{"compound": "Rb3Br2Cl", "space_group": "Cmcm", "system": "on the lattice of Cs3Br2Cl", "method": "PBEsol", "lowest optical-branch frequency at the BZ center (negative for an imaginary mode) [1/cm]": 10.84, "direction-averaged optical dielectric constant": 2.353, "isotropically averaged refractive index n(λ → ∞)": 1.534}
{"compound": "Sb4O2S2TeSe", "space_group": "Cm", "method": "r2SCAN+D3(BJ)", "electron effective mass m* [m_0]": 0.28}
{"compound": "Pb4S2SeTe", "space_group": "P4mm", "method": "PET-OMAD-S (machine-learned potential)", "cell volume per atom [Å^3/atom]": 29}
{"compound": "B2 ZnMn", "space_group": "Pm-3m", "system": "on the lattice of MnAl", "method": "optB88-vdW+SOC", "net magnetic moment μ [μ_B/atom]": 1.4}
{"compound": "GaZnPt2Sr", "space_group": "I-4m2", "method": "r2SCAN+SOC", "cell volume per atom [Å^3/atom]": 20}
{"compound": "GeSiC", "space_group": "Cm", "method": "r2SCAN+SOC", "cell volume per atom [Å^3/atom]": 14}
{"compound": "SnSr2", "space_group": "Fm-3m", "method": "SCAN", "E_form [eV atom⁻¹]": -0.7}
{"compound": "AlAgS2", "space_group": "P4_2/m", "system": "on the lattice of AgAlSe2", "method": "HSE06", "lowest optical-branch frequency at the BZ center (negative for an imaginary mode) [1/cm]": 47.69}
{"compound": "TaSc4Mg3", "space_group": "P4/mmm", "method": "MS-B86bl", "E_form [eV atom⁻¹]": 0.0}
{"compound": "Ga2Mg3O6", "space_group": "R3m", "method": "r2SCAN", "E_form [eV atom⁻¹]": -2.5}
{"compound": "TiCu", "space_group": "Pmma", "method": "rMS-RPBEl", "net magnetic moment μ [μ_B/atom]": 0.4}
{"compound": "MnCa2O3", "space_group": "Immm", "method": "rev-vdW-DF2+U", "net magnetic moment μ [μ_B/atom]": 0.0}
{"compound": "MnCo2Al", "space_group": "Fm-3m", "system": "-0.8% biaxial strain in the (001) plane", "method": "MACE-MPA-0 (machine-learned potential)", "cell volume per atom [Å^3/atom]": 12}
{"compound": "w-BN", "system": "+2.25% shear strain between [1-100] and [11-20]", "method": "r2SCAN", "mean NN distance [Å]": 1.550, "minimum first-shell distance around N [Å]": 1.550, "longest N bond length in the first coordination shell [Å]": 1.576}
{"compound": "Al3In2As3P2", "space_group": "R3m", "method": "r2SCAN", "lowest optical-branch frequency at the BZ center (negative for an imaginary mode) [1/cm]": 43.38, "direction-averaged optical dielectric constant": 8.793, "isotropically averaged refractive index n(λ → ∞)": 2.965}
{"compound": "ordered SnS0.4Te0.6", "space_group": "Cm", "method": "vdW-DF2", "remark": "doubtful: it relaxed to a cell whose proportions differ from the given one's by over 8%", "cell volume per atom [Å^3/atom]": 35}
{"compound": "CdGaAsSe", "space_group": "R3m", "method": "WC", "remark": "doubtful: the gap is so narrow that the bands may be crossed or inverted", "calculated electronic band gap [eV]": 0.0}
{"compound": "MoPt2-type Pt2W", "system": "-0.75% uniaxial strain along [100]", "method": "SCAN+rVV10", "DOS near EF (about ±0.2 eV) [states/eV per atom]": 0.485, "mean carrier speed at the Fermi energy [10⁵ m/s]": 6.453, "strain energy Es [meV atom⁻¹]": 1.255, "σ_uniaxial (tensile > 0) [GPa]": -3.605}
{"compound": "SrMgF4", "space_group": "I41/a", "method": "HISS", "calculated minimum direct band gap [eV]": 10.25}
{"compound": "Zn4CsP2As", "space_group": "P4/mmm", "method": "LDA", "lowest optical-branch frequency at the BZ center (negative for an imaginary mode) [1/cm]": 11.79}
{"compound": "Ga2IrRu", "space_group": "P4/mmm", "method": "PBEsol+DMFT", "maximum long-time d-shell magnetic moment in the paramagnetic phase [μ_B]": 0.036, "maximum instantaneous local moment of a d shell [μ_B]": 1.421, "quasiparticle mass enhancement 1/Z": 1.079}
{"compound": "BiAl5As2Se3", "space_group": "Pmm2", "method": "r2SCAN", "electron effective mass m* [m_0]": 0.36}
{"compound": "ordered Ga0.5Al0.5N", "space_group": "P4/mmm", "system": "-3% uniaxial strain along [100]", "method": "HSE06", "calculated electronic band gap [eV]": 2.5}
{"compound": "In2Au3Sc2", "space_group": "R-3m", "method": "N12", "E_form [eV atom⁻¹]": -0.4}
{"compound": "AlGa4ScN6", "space_group": "P3m1", "method": "HSE06", "calculated electronic band gap [eV]": 3.5}
{"compound": "W4MoTa3", "space_group": "Cmmm", "method": "PBEsol", "remark": "without LO-TO splitting", "top zone-centre optical mode [1/cm]": 230}
{"compound": "zincblende Si0.5Ge0.5", "system": "+1% uniaxial strain along [110]", "method": "r2SCAN", "strain energy Es [meV atom⁻¹]": 0.979, "σ_uniaxial (tensile > 0) [GPa]": 1.566}
{"compound": "Pt2Nb3V3", "space_group": "Pmm2", "method": "PBEsol", "ΘD (elastic) [K]": 385.5}
{"compound": "Ti2Si", "space_group": "P4/nmm", "method": "rSCAN", "remark": "doubtful: it includes the strain energy of another functional's geometry", "relative total energy (P-62m phase taken as zero) [meV atom⁻¹]": 62.27}
{"compound": "Bi2LaSb", "space_group": "C2/m", "method": "HSE06", "DOS near EF (about ±0.4 eV) [states/eV per atom]": 0.469}
{"compound": "MgTe", "space_group": "P4_2/mnm", "method": "GLLB-SC", "calculated minimum direct band gap [eV]": 4.517, "measured": "MgTe (F-43m): band gap = 3.6 eV"}
{"compound": "SnB2O3Cl2", "space_group": "P31m", "method": "rVV10", "E_form [eV atom⁻¹]": -1.7}